Computed values

CsCl-type RuV | PBEsol | E_form: -0.22 eV atom⁻¹
PdPtFe2Ge2 (P4mm, No. 99) | PET-OMat-S (machine-learned potential) | E_form: -0.24 eV atom⁻¹
ordered Ta0.5Nb0.5As2 (P2/c, No. 13), 2 + 2 superlattice | LDA (remark: doubtful: it includes the strain energy of another functional's geometry) | E_form: -0.55 eV atom⁻¹
δ-SnAu (P6_3/mmc, No. 194) | PET-OMAD-S (machine-learned potential) | E_form: -0.20 eV atom⁻¹ [observed: formation enthalpy = -30.5 kJ/mol (at 273 K, by metal solution calorimetry)]
GaPdNiSrSi (P4/nmm, No. 129), 1 + 1 superlattice | SevenNet-0 (machine-learned potential) | E_form: -0.68 eV atom⁻¹
GaNi2Ba (R-3m, No. 166) | r2SCAN | E_form: -0.33 eV atom⁻¹
TaLaO4 (P2/c, No. 13) | SCAN (remark: doubtful: it includes the strain energy of another functional's geometry) | E_form: -3.58 eV atom⁻¹
AgRu4MoNb2 (P4/mmm, No. 123) | rSCAN (remark: doubtful: it includes the strain energy of another functional's geometry) | E_form: -0.01 eV atom⁻¹
ordered SnS1.25Se0.5Te0.25 (P3m1, No. 156) | rev-vdW-DF2 | E_form: -0.39 eV atom⁻¹
Cu3Au-type Zn3Ti | PBEsol | E_form: -0.21 eV atom⁻¹
IrAlTa3Zr3 (R32, No. 155), 2 + 2 superlattice | r2SCAN | E_form: -0.31 eV atom⁻¹
In4RhCo (Pmmm, No. 47), 2 + 2 superlattice | vdW-DF-cx | E_form: -0.09 eV atom⁻¹
MnNiSeS (Pmm2), 1 + 1 superlattice | RPA@r2SCAN | E_form: -0.43 eV atom⁻¹
MoP2 (Cmc2_1, No. 36) | LDA (remark: doubtful: it includes the strain energy of another functional's geometry) | E_form: -0.64 eV atom⁻¹
Mn2HfAsP (Pmmn, No. 59), 2 + 2 superlattice | PBEsol | E_form: -0.63 eV atom⁻¹
ordered ScTa0.5Nb0.5N2 (R3m, No. 160), 2 + 2 superlattice | r2SCAN | E_form: -1.77 eV atom⁻¹
ordered Cs0.5Rb0.5HTe (P2_1/m, No. 11), 2 + 2 superlattice | LDA (remark: doubtful: it includes the strain energy of another functional's geometry) | E_form: -0.61 eV atom⁻¹
monoclinic BiBa2SbO6, 1 + 1 superlattice | PBEsol | E_form: -2.17 eV atom⁻¹
AuCsSe2 (P4/mbm, No. 127) | MACE-MPA-0 (machine-learned potential) | E_form: -0.62 eV atom⁻¹
PbPdY2 (P2_1/m, No. 11) | AM05 (remark: doubtful: it includes the strain energy of another functional's geometry) | E_form: -0.71 eV atom⁻¹
PdPtSi (P4/mmm), 2 + 2 superlattice | PBEsol | E_form: -0.71 eV atom⁻¹
Cu2BeSiSe2S2 (Amm2, No. 38), 1 + 1 superlattice | r2SCAN | E_form: -0.54 eV atom⁻¹
NbHfSeSTe2 (P3m1, No. 156), 1 + 1 superlattice | r2SCAN+rVV10 | E_form: -1.02 eV atom⁻¹
CdZr3 (Pm-3n, No. 223) | HSE06 (remark: doubtful: it includes the strain energy of another functional's geometry) | E_form: -0.06 eV atom⁻¹
2H-GaAgO2 (P6_3/mmc, No. 194) | r2SCAN | E_form: -1.45 eV atom⁻¹
ordered Ba0.5Sr0.5NiS3 (P-3m1, No. 164), 2 + 2 superlattice | MACE-MPA-0 (machine-learned potential) | E_form: -0.89 eV atom⁻¹
Ta2CSeTe, atomically thin sheet | LDA | E_form: -0.69 eV atom⁻¹
Fe3TiHfAs2 (R3m, No. 160), 1 + 1 superlattice | MACE-MPA-0+D3(BJ) (machine-learned potential) | E_form: -0.56 eV atom⁻¹
Ga2Co2Sr (Fddd, No. 70) | MACE-MPA-0 (machine-learned potential) | E_form: -0.21 eV atom⁻¹
Ti2TaMoCu2 (P4mm), 1 + 1 superlattice | PBEsol | E_form: -0.15 eV atom⁻¹
SnWO4 (I41md) | WC (remark: doubtful: it includes the strain energy of another functional's geometry) | E_form: -1.74 eV atom⁻¹ [observed: SnWO4 (phase not stated): formation enthalpy = -1163 kJ/mol (298 K)]
CeAgOS (P4/nmm) | MACE-MPA-0 (machine-learned potential) | E_form: -1.97 eV atom⁻¹